NaCuSe [P4/nmm, No. 129] by DFT-LDA -> cell volume per atom 17.5 Å³ per atom; vs expt.: volume 19.11 Å³/atom (diffraction)
CaMnF2I2 [R-3m, No. 166] by DFT (PBE) -> total magnetic moment per atom 0.83 Bohr magnetons per atom